According to r²SCAN, CrB-type ThRh has a volume of 23 Å³/atom.
At the r²SCAN level, RbHf7Nb2N10 (R-3m) shows a volume of 12 Å³/atom.
According to r²SCAN, Mg4Hf12N16H (Cm) (no spin) has a volume of 11 Å³/atom.
According to r²SCAN, KRh2GeO6 (P21/m) has a volume of 15 Å³/atom.
According to r2SCAN+rVV10, Na3Pr2YO6 (C2/m) has a volume of 15 Å³/atom.
At the r²SCAN level, MgMo9Zn7Al18Ge (P1) shows a volume of 15 Å³/atom.
At the r²SCAN level, aluminium titanate (P-1) shows a volume of 9 Å³/atom.
According to r²SCAN, RbCu2Al3O6 (P21/m) (no spin) has a volume of 13 Å³/atom.
According to r²SCAN, theta-Ni2Si (P63/mmc) has a volume of 11 Å³/atom. Experimentally, Ni2Si (P63/mmc) has a volume of 10.51 Å³/atom (diffraction).
At the r²SCAN level, Mn4Rh6O19 (P-1) shows a volume of 10 Å³/atom.
According to r2SCAN+U, MnP2O7 (P21) has a volume of 12 Å³/atom.
At the rev-vdW-DF2 level, ZrSnSe3 (R-3) shows a volume of 28 Å³/atom.
According to r²SCAN, Ca15OsO16 (Cmcm) has a volume of 13 Å³/atom.
According to r²SCAN, TiTaO4 (I41md) has a volume of 11 Å³/atom.
According to HSE06, Na2LiAs (P63/mmc) has a volume of 22 Å³/atom.
At the PBEsol level, Ti2ZnAl (P4/mmm) shows a volume of 15 Å³/atom.
According to r2SCAN+rVV10, W3Te3Se2S (Pnnm) has a volume of 23 Å³/atom.
At the PBEsol level, Hf7SnB12Sb (P3m1) shows a volume of 12 Å³/atom.
According to r²SCAN, ordered In0.25Ga0.75N (I-42m) has a volume of 12 Å³/atom.
At the HSE06 level, InGa2O3N (Cc) shows a volume of 12 Å³/atom.
At the HSE06 level, La3Ga5SnO14 (P321) shows a volume of 13 Å³/atom. When it is measured, the volume is 13.19 Å³/atom (diffraction).
At the r2SCANh level, MgAl2Se4 (R-3m) shows a volume of 25 Å³/atom.
At the r²SCAN level, CoScCrO4 (P4122) shows a volume of 11 Å³/atom.
According to r²SCAN, La2FeIr2 (Cmce) has a volume of 22 Å³/atom.